DFT results

Eu2O2Se (P-3m1) (-2% [11-20] uniaxial strain) was studied in DFT (PBEsol), where its density of states within about 0.2 eV of the Fermi energy equals 1.926 states/eV per atom, its spin polarization near the Fermi level equals 98.13 %, its largest atomic spin magnetic moment equals 6.129 Bohr magnetons, its energy difference ΔE with respect to the unstrained lattice equals 2.302 meV/atom and its uniaxial stress (+ tensile, − compressive) equals -2.092 GPa.
Within hybrid DFT (HSE06), Ti2Zn3Ga (Pmm2) is found to have a calculated band gap Eg of 0.00 eV.
HfMoSn2S8 (C2/m) (-0.75% biaxial strain in the (010) plane) was studied in DFT (r2SCAN), where its atomic volume equals 22.9 A^3/atom.
TiTa2CN2 (P3m1) was studied in hybrid DFT (HSE06), where its calculated band gap Eg equals 0.00 eV.
monoclinic diarsenic tritelluride (-2% (001) biaxial strain) was studied in r2SCAN+D3(BJ), where its energy difference ΔE with respect to the unstrained lattice equals 4.755 meV/atom and its average in-plane stress (σxx + σyy)/2 (tensile > 0) equals -1.368 GPa.
Ta2Ru3VN6 (P-6m2) (on the lattice of Ta2Nb3VN6) was studied in HISS, where its calculated band gap Eg equals 0.00 eV.
Within Hartree-Fock+SOC, GaGeP (P3m1) (+3% shear deformation between [0001] and [11-20]) is found to have a minimum optical phonon frequency ω_min at the Γ point (imaginary modes negative) of 81.43 cm-1.
Within optPBE-vdW, SrAuSi (P-6m2) is found to have a calculated band gap Eg of 0.00 eV.
Within SOGGA11, molybdenum diphosphide (Cmc21) (+2.25% shear deformation between [001] and [010]) is found to have a calculated band gap Eg of 0.00 eV. Experiment gives unstrained MoP2 (orthorhombic Cmc21) a band gap of 0 eV (metallic, no gap).
Within PET-OMat-S (machine-learned potential), MgCd2Zn2S5 (Imm2) (remark: without LO-TO splitting) is found to have an ω_max(Γ) of 373 cm-1.
Within DFT (r2SCAN), stannite-type CZGeS is found to have a density of 4.409 g/cc, a mean NN distance of 2.274 angstrom, an a-axis lattice constant of 5.281 angstrom, a c-axis length of 10.62 angstrom and an average distance from the Ge site to its 4 nearest neighbors of 2.256 angstrom. When it is measured, the density is 4.354 g/cm³ (stannite, 300 K, X-ray) and a = 5.342 Å (reported as stannite, Cu/Zn disorder likely, X-ray diffraction).
Sr2CuSi (R3m) (in the Sr2CuGa lattice) was studied in DFT (PBEsol) (remark: doubtful: two programs disagree under PBEsol), where its density of states within about 0.2 eV of the Fermi energy equals 0.777 states/eV per atom, its ab-plane unscreened plasma frequency equals 2.641 eV, its Drude plasma energy ħω_p along the c axis equals 1.839 eV, its product of resistivity and electron mean free path, averaged over directions equals 29.69 10⁻¹⁶ Ω m², its basal-plane ρλ equals 25.33 10⁻¹⁶ Ω m² and its c-axis resistivity scaling figure of merit (ρ0λ) equals 45.28 10⁻¹⁶ Ω m².